DFT (PBEsol) predicts that PdPt5Ge3 (space group #38) has a DOS near EF (about ±0.2 eV) of 0.242 states/eV per atom.
PET-MAD-S 1.6 (machine-learned potential) predicts that NbWGe2Si2 (space group C2/m) (-0.8% biaxial strain in the (001) plane) has a total energy per atom referenced to zero strain of 2.281 meV per atom and a mean biaxial stress (tension positive) of -3.140 GPa.
HSE12s gives PbSnAlNaO6 (space group #146) a calculated min. direct gap of 2.718 eV.
HSE06 hybrid DFT predicts that α-ZrSi (space group #62) has a volume per atom of 17.5 Å³ per atom. In experiments on it, the volume is 17.41 Å³/atom (diffraction).
r2SCAN meta-GGA gives Rb2SBr4 (space group I4/mmm) (+4.5% shear strain between [100] and [001]) (remark: doubtful: two programs disagree under PBEsol) an orientationally averaged effective hole mass (harmonic average) of 6.717 mₑ.
r2SCAN meta-GGA predicts that MoTi (space group #227) has a DOS near EF (about ±0.2 eV) of 1.507 states/eV per atom, a GH of 48.11 GPa, an aggregate Young's modulus Y (VRH) of 132.8 GPa, a single-crystal elastic constant C11 of 262.7 GPa, a single-crystal elastic constant C12 of 145.4 GPa and a single-crystal elastic constant C44 of 42.14 GPa.
DFT (PBEsol) gives Nb4Ge4BiSb3 (space group #107) a volume per atom of 19.0 Å³ per atom.
r²SCAN-L gives PtV (space group #129) a DOS near EF (about ±0.2 eV) of 0.834 states/eV per atom and a Fermi velocity averaged over the Fermi surface of 3.415 10⁵ m/s.
DFT (PBEsol) predicts that B19 PdTi (uniaxial [100] strain of -3.6%) has a DOS near EF (about ±0.2 eV) of 1.204 states/eV per atom, a Fermi velocity averaged over the Fermi surface of 2.786 10⁵ m/s, a total energy per atom referenced to zero strain of 11.07 meV per atom and a uniaxial tensile stress (negative in compression) of -6.804 GPa.
HSE06 hybrid DFT predicts that ZnCu2CdSc4 (space group #166) (-1.5% biaxial strain parallel to (0001)) has a DOS near EF (about ±0.2 eV) of 0.566 states/eV per atom, a total energy per atom referenced to zero strain of 4.875 meV per atom and a mean biaxial stress (tension positive) of -2.880 GPa.
HISS gives CSe2 (space group #205) a calculated energy band gap of 3.40 eV.
SevenNet-0 (machine-learned potential) predicts that Sn2CSi5 (space group #35) has a Debye temperature (elastic) of 339.2 K.